At the PET-OMat-S (machine-learned potential) level, Ru7Co (Amm2) shows a G_VRH of 167.4 GPa and a Young's modulus (Voigt–Reuss–Hill average) of 418.6 GPa. At the DFT (r2SCAN) level, NbBiI (P3m1) shows an electronic DOS in a window of about ±0.2 eV centered on the Fermi energy of 1.019 states/eV per atom and an average electron speed at the Fermi level of 2.891 10⁵ m/s. According to DFT-PBEsol, SrFe2ZrO6 (Imm2) (+1% biaxial strain in (001), no Poisson relaxation) has a net magnetization of 0.60 Bohr magnetons per atom. At the DFT (r2SCAN) level, ordered Zr0.5Ti0.5N (P-6m2) shows a formation enthalpy of -1.84 eV/atom. According to DFT-PBE, Mg4SnGeSi2N8 (P1) (under uniaxial strain of +2.25% in the [100] direction, other dimensions fixed) has an E_strained − E_unstrained of 4.622 meV/atom and a uniaxial normal stress (compression negative) of 5.693 GPa. At the DFT-PBE level, ordered AlP0.5As0.5 (R3m) ((0001) in-plane biaxial strain of -2%) shows an electron effective mass of 0.32 m0. Experiment gives unstrained MgF2 (P42/mnm) a band gap of 12.4 eV (reflectance). According to DFT (r2SCAN), rutile magnesium difluoride (P42/mnm) (under uniaxial strain of -4.5% in the [100] direction, other dimensions fixed) has a calculated minimum direct band gap of 8.360 eV. According to rev-vdW-DF2, TaMoSe3Te (P3m1) has a volume per atom of 22.5 Å^3/atom. At the DFT-PBE level, W3GeSi5 (Cm) (under +3% shear between [001] and [010]) shows an E_strained − E_unstrained of 7.733 meV/atom and a shear stress of 5.860 GPa. Experimentally, unstrained HfSiO4 (I41/amd) has a static permittivity of 9.71 (powder, LCR meter at 1 MHz). At the DFT-PBE level, hafnium(IV) silicate (HfSiO4) (F-43m) ((111) in-plane biaxial strain of +1%) shows a low-frequency dielectric constant of 3.9. According to DFT-PBEsol, Pd4GeSi3 (Pm) (+3.6% biaxial strain in the (001) plane) has a volume per atom of 15.4 Å^3/atom. At the DFT (LDA) level, In2Ga3Sb3N8 (Pm) (remark: doubtful: it includes the strain energy of another functional's geometry) shows a formation enthalpy of -0.03 eV/atom. According to DFT (LDA), SrZn2Sb2 (P-4m2) (remark: doubtful) has an electronic DOS in a window of about ±0.2 eV centered on the Fermi energy of 0.336 states/eV per atom. According to PET-OMat-S (machine-learned potential), CoAl3 (P4/mmm) has an elastic modulus C11 of 221.5 GPa, an elastic modulus C12 of 83.72 GPa, an elastic modulus C13 of 27.18 GPa, an elastic modulus C33 of 156.8 GPa and an elastic modulus C44 of -19.67 GPa. At the DFT-PBEsol level, HfTaNb4N6 (Pm) (-1.2% strain applied along the [010] axis) (remark: doubtful: it relaxed to a cell whose proportions differ from the given one's by over 8%) shows a volume per atom of 10.5 Å^3/atom. Experimentally, Mg2Sn (Fm-3m) has a highest zone-centre phonon of 221 cm⁻¹ (antifluorite, ceramic, 300 K, Raman spectroscopy). According to DFT-PBEsol, antifluorite dimagnesium stannide (remark: without LO-TO splitting) has a highest-frequency Γ mode without LO–TO splitting of 216 cm^-1. At the DFT (LDA) level, ordered Mn3Ge0.5Si0.5 (P4/mmm) (remark: not the ground state) shows an electronic DOS in a window of about ±0.2 eV centered on the Fermi energy of 1.201 states/eV per atom, a spin polarization near the Fermi level of 60.13 % and a largest local magnetic moment (spin contribution) of 1.752 μB. At the GLLB-SC level, GeSi2O6 (C222) (-1% uniaxial strain along [100]) (remark: doubtful) shows a reciprocal of the direction-averaged inverse hole effective mass of 3.191 m0. At the PET-OMat-S (machine-learned potential) level, La2NiGeO6 (P4/mmm) shows a G_VRH of 81.60 GPa, a Young's modulus (Voigt–Reuss–Hill average) of 210.5 GPa, an elastic modulus C11 of 306.5 GPa, an elastic modulus C12 of 87.59 GPa, an elastic modulus C13 of 102.4 GPa and an elastic modulus C33 of 303.9 GPa. When Nb2O5 (P2/m) is measured, the density is 4.55 g/cm³ (H-Nb2O5) and a = 21.08, b = 3.83, c = 19.33 Å (298 K, powder X-ray diffraction, on the paper's own axes). At the DFT-PBEsol level, diniobium pentoxide (Nb2O5) (P2/m) shows a density of 4.599 g/cm³, a nearest-neighbor distance averaged over all atoms of 1.919 angstrom, a lattice parameter a of 3.831 angstrom, a b of 3.846 angstrom, a lattice parameter c of 6.746 angstrom and a β (conventional cell) of 105.1 °. At the HSE06@PBE level, a sheet of GeBi2SeTe3 shows a calculated minimum direct band gap of 0.840 eV. Experiment gives PbS (Fm-3m) a smallest direct gap of 0.41 eV (rocksalt, 300 K). At the DFT (LDA) level, B1 lead monosulfide (remark: doubtful: the gap is so narrow that the bands may be crossed or inverted) shows a calculated minimum direct band gap of 0.035 eV. According to hybrid DFT (HSE06), KRbAl2Ge2O8 (P3) ((0001) in-plane biaxial strain of +3%) has a calculated bandgap of 5.15 eV. At the DFT (LDA) level, Pb3Si5 (P3m1) shows an electronic DOS in a window of about ±0.2 eV centered on the Fermi energy of 0.270 states/eV per atom. In the lab, unstrained CrAs (MnP type, Pnma) shows an ordered moment of 1.7 μB (for Cr, double helical order). According to DFT-PBE, MnP-type chromium monoarsenide ((100) in-plane biaxial strain of -1.6%) has an electronic DOS in a window of about ±0.2 eV centered on the Fermi energy of 0.509 states/eV per atom, a spin polarization near the Fermi level of -9.90 % and a largest local magnetic moment (spin contribution) of 2.289 μB. According to MS2, Ti2TaVSi4 (Pmmm) (+0.75% strain applied along the [010] axis) has an electronic DOS in a window of about ±0.2 eV centered on the Fermi energy of 0.495 states/eV per atom. At the B3LYP level, MoWSSe3 (P3m1) (-3% uniaxial strain along [0001]) shows a calculated bandgap of 1.48 eV. At the DFT (r2SCAN) level, LiPdGaF6 (P-31c) ((0001) in-plane biaxial strain of +1%) shows a (0001) out-of-plane strain of -1.218 %. At the DFT-PBE level, Hf2SiRuN4 (Pmmm) shows a density of 10.54 g/cm³, a nearest-neighbor distance averaged over all atoms of 2.075 angstrom, a lattice parameter a of 3.006 angstrom, a b of 4.294 angstrom, a lattice parameter c of 6.619 angstrom and a mean Si-site bond distance (CN = 6) of 2.003 angstrom. According to DFT (LDA), Co4Ni3Cu (Pmmm) (+1.5% uniaxial strain along [010]) has a volume per atom of 10.2 Å^3/atom. At the HSE06@PBE level, a two-dimensional structure of WSSe (strained -1% along both in-plane axes) shows an E_vac − E_VBM of 5.49 eV. According to DFT-PBE, BaZrAl4Ge4 (P2/m) has a lattice parameter a of 7.021 angstrom, a b of 4.267 angstrom, a lattice parameter c of 7.395 angstrom, a density of 4.700 g/cm³, a nearest-neighbor distance averaged over all atoms of 2.638 angstrom and a β (conventional cell) of 90.63 °.